First-principles data

## orthorhombic SrLu2O4 (space group Cmcm, no. 63)
r²SCAN results
density: 8.45 g cm⁻³
formation energy with respect to competing phases: 33 meV/atom
cohesion energy: 6.72 eV per atom

## CaSiF6 (space group Fm-3m)
r²SCAN0 results
calculated minimum direct band gap: 11.04 eV
density: 2.52 g cm⁻³
formation energy with respect to competing phases: -77 meV/atom
experimental value: CaSiF6 (phase not stated): density 2.662 g/cm³ (290.7 K)

## monoclinic TaNbO4I2 (space group Pm, no. 6)
r²SCAN results
net magnetization: 0.00 μ_B/atom

## rhombohedral Ca4CoO5 (space group R-3m, no. 166)
r²SCAN+U results
remark: the magnetic order is undecided
FM stabilisation energy against the most favourable competing order: 0.0 meV per magnetic atom

## trigonal Li7Au2As3 (space group P-3m1, no. 164), spin polarisation off
r²SCAN results
E_f: -0.61 eV per atom

## hexagonal YNiZn (space group P63/mmc, no. 194)
r²SCAN results
formation energy with respect to competing phases: 44 meV/atom
N(EF): 0.63 per eV per atom

## PbLu2Te4 (space group C2/m)
r²SCAN+rVV10 results
net magnetization: 0.00 μ_B/atom

## orthorhombic AlTiSe3 (space group Pnma, no. 62)
r²SCAN results
E_f: -1.16 eV per atom

## triclinic CuMnTeO6 (space group P1, no. 1)
r²SCAN+U results
volume: 11.5 Å³/atom

## triclinic BeB2O4 (space group P-1, no. 2)
HSE results
E_f: -2.61 eV per atom

## triclinic CaV5O11 (space group P-1, no. 2)
r²SCAN results
volume: 12.1 Å³/atom

## Ca3Fe2Ge3O12 (space group Ia-3d)
r²SCAN+U results
net magnetization: 0.00 μ_B/atom

## hexagonal BaAuAs (space group P63/mmc, no. 194)
HSEsol results
volume: 26.5 Å³/atom

## Ca2VN3 (space group Cmc21)
GGA-PBE results
formation energy with respect to competing phases: 37 meV/atom

## cubic Mg4Ir7As6 (space group Im-3m, no. 229)
r²SCAN results
net magnetization: 0.00 μ_B/atom

## RbLiGe2S5 (space group P2221)
r²SCAN+rVV10 results
density: 3.18 g cm⁻³
formation energy with respect to competing phases: 44 meV/atom
cohesion energy: 3.71 eV per atom

## monoclinic YC2O4Cl3 (space group C2/m, no. 12)
r²SCAN+rVV10 results
E_f: -1.82 eV per atom

## rhombohedral Ag3SbTe3 (space group R-3, no. 148)
r²SCAN+rVV10 results
volume: 27.2 Å³/atom

## trigonal SrH (space group P-3m1, no. 164)
HSEsol results
volume: 25.3 Å³/atom

## strontianite (SrCO3)
DD-r²SCANH with spin-orbit coupling results
calculated electronic band gap: 8.91 eV

## hexagonal Li2CO3 (space group P61, no. 169)
PBE0 results
volume: 9.4 Å³/atom
experimental value: Li2CO3 (C2/c): volume 9.73 Å³/atom (diffraction)

## trigonal RbFeMo2O8 (space group P-3m1, no. 164)
r²SCAN results
density: 3.65 g cm⁻³
formation energy with respect to competing phases: -6 meV/atom
cohesion energy: 5.37 eV per atom

## cubic TiFe2Be (space group Fm-3m, no. 225)
r²SCAN results
volume: 11.1 Å³/atom

## tetragonal MnCuAs
r²SCAN+rVV10 results
net magnetization: 0.00 μ_B/atom